## cubic perovskite TlMnCl₃ (Pm-3m, #221)
r2SCANh results
cell length a: 5.014 Å
measured: a = 5.02 Å (G0, cubic perovskite, 330 K)

## Li2ZrF6 (P-31m)
LAK results
theoretical bandgap: 7.35 eV

## TlInP₂Se₆ (P-1, #2)
PBE0 results
remark: it relaxed far from the starting structure
ΔE_f: -0.37 eV/atom

## hexagonal MnAs
revPBE+D3 results
μ_spin(Mn): 2.48 μB
μ_spin(As): 0.09 μB
measured: ordered moment = 2.7 μB (NiAs type, powder, for Mn, 293 K, magnetic form factor extrapolated to zero scattering vector, neutron diffraction), ordered moment = 0.23 μB (NiAs type, for As, induced, antiparallel to Mn moment, neutron diffraction)

## YbCl₂ (Pbca, #61)
rVV10 results
ΔE_f: -2.46 eV/atom
measured: formation enthalpy = -191.1 kcal/mol (298 K)

## SmBiW₂O₉ (Pnma, #62)
optB88-vdW results
remark: 4f levels left out
theoretical smallest direct gap: 3.13 eV

## LiSrAlF₆ (P-31c, #163)
vdW-DF2 results
ΔE_f: -3.91 eV/atom

## monazite NdPO₄
r2SCANh results
low-frequency dielectric constant: 10.5
measured: static permittivity = 10.3 (ceramic, microwave frequency)

## Laves phase CsBi2 (Fd-3m)
BLYP results
atomic volume: 43.5 Å³ per atom

## Ba2YCu4O8 (Cmmm)
vdW-DF-cx results
cell length a: 3.872 Å
b-axis length: 26.849 Å
unit cell dimension c: 3.826 Å
measured: a = 3.842, c = 27.235 Å (orthorhombic Y124, Ammm, ceramic, Ammm setting, X-ray diffraction, on the paper's own axes)

## chalcopyrite CuAlS2 (I-42d)
hybrid DFT (HSE06) results
atomic volume: 18.7 Å³ per atom
measured: volume = 18.38 Å³/atom (diffraction)

## fayalite (Fe₂SiO₄)
r2SCAN0 results
shear modulus (isotropic average): 53.6 GPa
effective isotropic Young modulus Y: 143 GPa
isotropic Poisson's ratio: 0.339
elastic stiffness constant C11: 184 GPa
elastic stiffness constant C12: 103 GPa
elastic stiffness constant C13: 103 GPa
measured: shear modulus = 51 GPa (fayalite, 298 K, polycrystalline average), Young's modulus = 141 GPa (296 K, from the bulk modulus and Poisson's ratio measured by Chung), Poisson's ratio = 0.336 (olivine, single crystal, 298 K, Hill average of single-crystal constants, resonance)

## Mg3Al2Si3O12 (Ia-3d)
r2SCAN+rVV10 results
NAC-corrected ω_max at Γ: 1072 cm⁻¹

## Ba2ZrS4 (I4/mmm), on the r2SCAN+rVV10 structure
HSE06 with spin-orbit coupling results
theoretical smallest direct gap: 1.47 eV

## B33 HfPt (Cmcm, #63)
hybrid DFT (HSE06) results
ΔE_f: -1.28 eV/atom
measured: formation enthalpy = -226 kJ/mol (experimental value quoted from Gachon et al.)

## klockmannite CuSe (P63/mmc)
DFT (r2SCAN) results
cell length a: 3.985 Å
unit cell dimension c: 17.352 Å
measured: a = 3.94, c = 17.26 Å (hexagonal)